Calculated properties

compound  symmetry  system  method  remark  result  expt.
CuPbBi  No. 216  -  HSE06  -  bulk modulus 57 GPa  -
baddeleyite-type NbNO  -  +1.5% biaxial strain in the (010) plane, other dimensions held  r2SCAN  -  computed smallest direct gap 2.244 eV  NbNO (P21/c): band gap 2.1 eV (film)
Ge5Si  No. 156  +1.6% uniaxial strain along [0001], other dimensions held  GFN1-xTB (tight binding)  -  energy relative to the unstrained cell 2.364 meV/atom; uniaxial stress, positive in tension 1.939 GPa  -
BaSrTiSe4  P21/m  -  GW (G₀W₀@r2SCAN)  -  computed band gap 3.3 eV  -
cadmium diphosphate (Cd2P2O7)  No. 12  -  rev-vdW-DF2+U  -  mean electron effective mass 0.42 electron masses  -
Hf2NbSe2Te4  No. 156  +0.5% uniaxial strain along [11-20]  LDA  -  volume 25 Å³ per atom  -
CaBi2TiO6  No. 146  -  PBEsol  -  mean electronic relative permittivity 6.301; long-wavelength refractive index (mean over directions) 2.510; birefringence (extraordinary less ordinary index) -0.149  -
MoP  P-6m2  +3% biaxial strain in the (11-20) plane  LDA  -  volume 15 Å³ per atom  unstrained MoP (P-6m2): volume 14.35 Å³/atom (diffraction)
HfPt2Te6  R-3  -  rVV10  -  volume 29 Å³ per atom  -
MgLaAuGe2  No. 119  -  PET-MAD-S 1.6 (machine-learned potential)  -  volume 21 Å³ per atom  -
ordered Al0.25Ga0.75Te  No. 221  -  LDA  -  computed band gap 0.0 eV  -
ordered InP0.25As0.75  No. 121  -  PET-OMAD-S (machine-learned potential)  -  volume 28 Å³ per atom  -
SnMoS4  No. 8  -  rVV10  -  volume 21 Å³ per atom  -
ZnCo3Al2  No. 123  -  SCAN  -  computed band gap 0.0 eV  -
WVMoCr  No. 99  -  RPA@r2SCAN  -  energy of mixing from WMo2Cr and WV2Cr in the P4mm structure -55.96 meV/atom  -
HgZn3SeTe3  R3m  on the lattice of HgZn3STe3  evGW0@r2SCAN  -  computed smallest direct gap 0.874 eV  -
TlCdFBr2  No. 11  -0.5% biaxial strain in the (001) plane  HSE06+BSE  -  refractive index at 589 nm with excitons 2.264  -
BaSrCa2O4  No. 123  -  rigid-ion Morse (force field)  -  shear modulus (Hill average) 43.58 GPa; Young's modulus (Hill average) 110.6 GPa; highest zone-centre vibration of the computed cell 520.5 cm⁻¹; Poisson's ratio (Hill average) 0.269; longitudinal speed of sound in a polycrystal 5.438 km/s; transverse speed of sound in a polycrystal 3.055 km/s  -
SrInGeH  No. 156  -  LAK  -  volume 23 Å³ per atom  -
Fe5Sn  P-3m1  -  SOGGA11  -  formation energy 0.0 eV per atom  -
Al2Ti4O11  No. 2  -  SCAN+rVV10  doubtful  mean electron effective mass 2.77 electron masses  -
TaPSe  No. 71  -  PBEsol  doubtful: it relaxed to a cell whose proportions differ from the given one's by over 8%  density of states within about 0.4 eV of the Fermi level 0.430 states/eV per atom  -
Bi3O4I  P4/mmm  -  r2SCAN  -  hole mass (harmonic mean over directions) 1.648 m_e  -
LaMn2Ge2N  No. 65  +2% biaxial strain in the (001) plane  HSE03  -  net magnetic moment 0.0 μB per atom  -